Calculated properties

Tm4Si2O7S3 (I41/amd) by HSE06 -> ρ_calc 7.01 g/cm^3, energy relative to the most stable decomposition products 39 meV/atom; vs observed: density = 6.942 g/cm³ (calculated from X-ray cell)
Sc3Al5O12 (Ia-3d) by r2SCAN -> ρ_calc 3.86 g/cm^3, energy relative to the most stable decomposition products 27 meV/atom, cohesive energy (E_coh) 6.69 eV/atom
orthorhombic TiAsTe (Immm) by r2SCAN+rVV10 -> elastic shear modulus 73.4 GPa, E-modulus 174 GPa
rock salt TaC (Fm-3m), (1 0 0) face by r2SCAN -> WF 3.59 eV; vs observed: TaC (Fm-3m): work function = 3.8 eV
orthorhombic CdInSbTe (Pmn21) by r2SCAN+rVV10 -> elastic shear modulus 17 GPa, E-modulus 46 GPa
MnSn(PO4)2 (P21/m) by PBEsol+DMFT at 600 K -> DMFT magnetic-ion character of the band-edge states (lesser of the two edge values, 0 if there is no gap or a broad band defines it) 2 %
rhombohedral YPaC2 (R-3m) by r2SCAN -> E_f -0.58 eV/atom
tetragonal Mn3Ga (I4/mmm) by r2SCAN -> ρ_calc 6.73 g/cm^3, energy relative to the most stable decomposition products -32 meV/atom, cohesive energy (E_coh) 3.29 eV/atom, density of states at the Fermi energy 0.62 per eV per atom; vs observed: density = 7184 kg/m³ (tetragonal, 300 K, from X-ray cell)
SnB4O7 (Pmn21), (010) surface by r2SCAN -> E_vac − E_VBM 5.21 eV
orthorhombic GaSbTe (Pnma) by r2SCAN+rVV10 -> E_f -0.24 eV/atom
rhombohedral Ni3Ir2 (R-3m), (01-12) face by r2SCAN -> WF 5.01 eV
tetragonal Ba2LaFe3O9 (P4/mmm) by r2SCAN -> E_f -2.43 eV/atom
Mn5Ga3Ge2 (Cmcm) by r2SCAN -> ρ_calc 6.84 g/cm^3, energy relative to the most stable decomposition products 86 meV/atom, cohesive energy (E_coh) 3.36 eV/atom, density of states at the Fermi energy 0.63 per eV per atom
orthorhombic Ru3PdGa4 (Pmmm) by r2SCAN -> total magnetic moment per atom 0.00 Bohr magnetons per atom
orthorhombic Mn5Co (Cmmm) by r2SCAN -> calculated E_gap 0.00 eV
trigonal V2C (P-3m1) by r2SCAN -> bulk modulus 236 GPa
monoclinic TiSn9O20 (C2/m) by r2SCAN -> ρ_calc 6.66 g/cm^3, energy relative to the most stable decomposition products 11 meV/atom, cohesive energy (E_coh) 4.99 eV/atom
CoTiO3 (R-3) by r2SCAN -> elastic shear modulus 75 GPa, E-modulus 201 GPa
AgMg2AlSe4 (Pmn21) by r2SCAN -> ρ_calc 4.06 g/cm^3, energy relative to the most stable decomposition products -1 meV/atom, cohesive energy (E_coh) 3.61 eV/atom
trigonal SrZn2N2 (P-3m1) by G0W0 with the Wannier-Mott model (from r2SCAN) (remark: with the binding by the Wannier-Mott model) -> calculated optical energy gap from BSE on top of G0W0 1.63 eV; vs observed: band gap = 1.6 eV (powder)
rhombohedral NaScS2 (R-3m) by the RPA on a second structure type (on r2SCAN's orbitals) -> relative energy ΔE of the chalcopyrite structure (RPA) 264 meV/atom, abs(ΔE_RPA) vs. the chalcopyrite phase 264 meV/atom
Mn3Al9Si (P63/mmc) by r2SCAN -> ρ_calc 3.91 g/cm^3, energy relative to the most stable decomposition products -19 meV/atom, cohesive energy (E_coh) 3.83 eV/atom, density of states at the Fermi energy 0.38 per eV per atom
orthorhombic Zr2Ir3Si5 (Ibam) by r2SCAN -> atomic volume 15.7 A^3/atom
Ti2MoIr (Fm-3m) by r2SCAN -> E_f -0.68 eV/atom
tetragonal Al2TeS2 (I41md), (1 1 0) face by r2SCAN -> E_vac − E_VBM 5.63 eV
tetragonal CrRh4 (I4/m) by r2SCAN -> atomic volume 13.6 A^3/atom
LiAgO2 (P21/c), (111) surface by r2SCAN -> surface energy σ 1.00 J/m²
NaCaSiO3(OH) (P21) by r2SCAN+rVV10 -> E_f -2.67 eV/atom
rhombohedral Al6Ge5 (R-3c) by r2SCAN -> atomic volume 20.1 A^3/atom
cubic AcOF (F-43m) by r2SCAN -> r2SCAN-calculated ε_inf 3.33
hexagonal Ti2Mn3Ge (P63/mmc), (0001) face by r2SCAN -> surface energy σ 2.19 J/m²
monoclinic V3Si2O8 (P21/c), (1 0 0) face by r2SCAN -> E_vac − E_VBM 4.90 eV